Computed values

| formula | space group | case | theory | remark | result | experiment |
|---|---|---|---|---|---|---|
| Ga3Al2P3Bi2 | R3m | - | MACE-MPA-0 (machine-learned potential) | - | shear modulus (Hill average) 21.62 GPa; Young's modulus (Hill average) 57.20 GPa; elastic constant C11 79.66 GPa; elastic constant C12 36.47 GPa; elastic constant C13 36.55 GPa; elastic constant C33 110.5 GPa | - |
| Na3Cl2Br | P-6m2 | -3% biaxial strain in the (0001) plane | GGA-PBEsol | - | strain normal to the (0001) plane 1.363 % | - |
| Cd₂Mg₃S₃Se₂ | R3m, rhombohedral | - | HSEsol | - | calculated smallest direct gap 2.768 eV | - |
| Zr₂V₂GeSi | P4mm, tetragonal | - | SevenNet-l3i5 (machine-learned potential) | - | shear modulus (Hill average) 45.81 GPa; Young's modulus (Hill average) 123.6 GPa; elastic constant C11 175.9 GPa; elastic constant C12 151.0 GPa; elastic constant C13 83.09 GPa; elastic constant C33 240.0 GPa | - |
| WMo3N4 | P-6m2 | - | GGA-PBEsol | - | volume 9.9 Å³ per atom | - |
| InGaPSb | Cm | - | vdW-DF-cx | - | volume 27.8 Å³ per atom | - |
| Nb3MoCo8 | P-4m2 | - | GGA-PBE | - | volume 12.6 Å³ per atom | - |
| YAlO₃ | R-3c, rhombohedral | ε_biax = -1.5% in the (0001) plane | GGA-PBE | - | lowest optical phonon at the zone centre (negative if imaginary) -52.11 cm⁻¹; mean electronic relative permittivity 4.234; long-wavelength refractive index (mean over directions) 2.058; birefringence (extraordinary less ordinary index) -0.038 | unstrained YAlO3 (Pnma): size of the birefringence = 0.017 (single crystal, at 589 nm); unstrained YAlO3 (orthorhombic distorted perovskite (Pbnm), Pnma): electronic permittivity = 3.677 (single crystal, along a, 300 K, spectroscopic ellipsometry); unstrained YAlO3 (perovskite): refractive index = 1.94 (emission peak 347 nm) |
| WMoN₂ | Imm2, orthorhombic | uniaxial strain ∥ [100]: -0.5% | SevenNet-l3i5 (machine-learned potential) | - | volume 10.2 Å³ per atom | - |
| Sn2BiTaO6 | Amm2 | - | GGA-PBEsol | - | formation energy -1.74 eV per atom | - |
| Sr2AlBiO6 | P4/mmm | on the lattice of Sr2AlTaO6 | GGA-PBEsol | - | mean distance to the nearest neighbour 2.057 Å; mean distance from the Bi site to its 6 nearest neighbours 1.984 Å | - |
| BSb | - | 2D sheet | GGA-PBE | - | lattice constant a 3.730 Å; mean distance to the nearest neighbour 2.153 Å; height between the outermost atoms 0.000 Å; shortest distance from B to its first shell of neighbours 2.153 Å; longest distance from B to its first shell of neighbours 2.153 Å | - |
| Mn₃NiN | Pm-3m, cubic | - | LDA | - | volume 9.5 Å³ per atom | - |
| Sn₄S₂SeTe | C2/m, monoclinic | (100) plane strained biaxially by +1%, remaining dimensions unchanged | r²SCAN | - | mean distance to the nearest neighbour 2.939 Å; shortest distance from Te to its first shell of neighbours 3.106 Å; longest distance from Te to its first shell of neighbours 3.152 Å | - |
| Mn₂O₃ | Cmcm, orthorhombic | - | PW91 | - | net magnetic moment 1.41 μB per atom | - |
| Pb4Zn2SeTe5 | Pm | +1% uniaxial strain along [100] | GGA-PBE | - | lattice constant a 7.857 Å; lattice constant b 4.458 Å; lattice constant c 12.28 Å; density 6.675 g/cm³; mean distance to the nearest neighbour 2.850 Å; shortest distance from Se to its first shell of neighbours 2.929 Å | - |
| TiW6 | Fmmm | +2.4% biaxial strain in the (001) plane | GGA-PBEsol | - | lattice constant a 3.224 Å; lattice constant b 4.581 Å; lattice constant c 30.55 Å; density 16.94 g/cm³; mean distance to the nearest neighbour 2.707 Å; shortest distance from W to its first shell of neighbours 2.700 Å | - |
| GeSi₃O₈ | P-4, tetragonal | ε_biax = +1.5% in the (001) plane | HSE06@PBE | - | calculated band gap 7.15 eV | - |
| Ti₃Bi | P6₃/mmc, hexagonal | - | GGA-PBE | - | volume 18.8 Å³ per atom | - |
| VFePt₃Ni₃ | P-4m2, tetragonal | - | PET-OMat-S (machine-learned potential) | - | elastic constant C44 112.2 GPa; Poisson's ratio (Hill average) 0.314; longitudinal speed of sound in a polycrystal 4.836 km/s; transverse speed of sound in a polycrystal 2.521 km/s; elastic Debye temperature 355.8 K | - |
| LaPd₅ | P6/mmm, hexagonal | same cell size and shape as LaNi₅ | GGA-PBE | - | mean distance to the nearest neighbour 2.531 Å; mean distance from the Pd site to its first shell of neighbours 2.473 Å | - |
| GaAlP2 | Cm | - | PET-MAD-S 1.6 (machine-learned potential) | - | volume 20.4 Å³ per atom | - |
| SnWO₅ | Pm, monoclinic | shear strain of +5.4% between the [100] and [010] directions | LDA | doubtful: the cells may differ in a second way, such as a distortion that only some of them made, so their differences needn't come from the stated change | calculated band gap 0.55 eV | - |
| PbAl₂TiO₆ | R32, rhombohedral | - | MACE-MPA-0 (machine-learned potential) | - | lowest optical phonon at the zone centre (negative if imaginary) -345.1 cm⁻¹ | - |
| Be₂PI | P3m1, trigonal | same cell size and shape as Be₂AsI | PBE+D3(BJ) | - | elastic constant C33 28.76 GPa; elastic constant C44 9.57 GPa; Poisson's ratio (Hill average) 0.184; longitudinal speed of sound in a polycrystal 4.085 km/s; transverse speed of sound in a polycrystal 2.542 km/s; elastic Debye temperature 302.1 K | - |
| β-Ge₃N₄ | P6₃/m, hexagonal | ε_biax = +1.2% in the (0001) plane | HSE06 | - | calculated smallest direct gap 3.228 eV | - |
| Zr₄Al₂CN | P-3m1, trigonal | uniaxial strain ∥ [11-20]: -4.5% | PET-OMat-S (machine-learned potential) | - | volume 16.6 Å³ per atom | - |
| hexagonal WSi₂ | - | ε_biax = -1% in the (11-20) plane | HSE06 | - | calculated band gap 0.39 eV | WSi2 (hexagonal, P6222): band gap = 0.4 eV (film, resistivity vs temperature) |
| Sn₂NBr | - | 2D sheet, -0.8% in-plane uniaxial strain perpendicular to the shortest lattice vector | PET-OMAD-S+D3(BJ) (machine-learned potential) | - | energy relative to the unstrained cell 0.138 meV/atom; uniaxial stress, positive in tension -0.319 N/m | - |
| MoSe₂ | - | 2D sheet, in-plane ε_xx = ε_yy = +0.5% | GGA-PBEsol | - | lowest optical phonon at the zone centre (negative if imaginary) 167.3 cm⁻¹ | - |
| InB₂N₃ | P-6m2, hexagonal | same cell size and shape as GaB₂N₃ | rev-vdW-DF2 | - | density of states within about 0.4 eV of the Fermi level 0.326 states/eV per atom | - |
| TiSn3O8 | Immm | - | GGA-PBE | - | density 6.061 g/cm³; mean distance to the nearest neighbour 2.024 Å; lattice constant a 6.363 Å; lattice constant b 6.763 Å; lattice constant c 6.773 Å; mean distance from the Sn site to its 6 nearest neighbours 2.089 Å | - |